Calculated properties

We ran DFT (r2SCAN) on Cs2CdMgI2Br4 (I4/mmm) and found that its density is 4.535 g/cm³, its mean distance to the nearest neighbour is 2.978 Å, its lattice constant a is 7.792 Å, its lattice constant c is 11.77 Å and its mean distance from the Cd site to its 6 nearest neighbours is 2.859 Å.

We ran DFT (PBEsol) on ZrMoN (P4/nmm) and found that its density of states within about 0.2 eV of the Fermi level is 0.434 states/eV per atom, its shear modulus (Hill average) is 144.2 GPa, its Young's modulus (Hill average) is 365.6 GPa, its elastic constant C11 is 465.6 GPa, its elastic constant C12 is 161.3 GPa and its elastic constant C13 is 158.0 GPa.

When YSc5WO12 (P1) (+2% biaxial strain in the (001) plane, other dimensions held) is calculated with DD-r2SCANH, the calculated band gap is 5.37 eV.

We ran HSE06+D3(BJ) on Hg2BrI (P42cm) and found that its calculated band gap is 0.00 eV.

Experiment gives GeTe (Fm-3m) a volume of 27.27 Å³/atom (diffraction). We ran DFT (PBEsol) on cubic GeTe (Fm-3m) and found that its volume is 25.6 Å³ per atom.

We ran hybrid DFT (HSE06) on Hg₄MgZnSeTe₅ (Cm) and found that its calculated band gap is 0.60 eV.

When MoSTe (Cm) (+1.5% uniaxial strain along [010]) is calculated with r2SCAN+D3(BJ), the lattice constant a is 13.82 Å, the lattice constant b is 3.401 Å, the lattice constant c is 10.05 Å, the density is 6.379 g/cm³, the mean distance to the nearest neighbour is 2.502 Å and the shortest distance from Mo to its first shell of neighbours is 2.379 Å.

When Be2Zn2TeSe3 (Pm) (+2% biaxial strain in the (100) plane, other dimensions held) is calculated with DFT (r2SCAN) (remark: without LO-TO splitting), the top optical phonon is 473 cm⁻¹.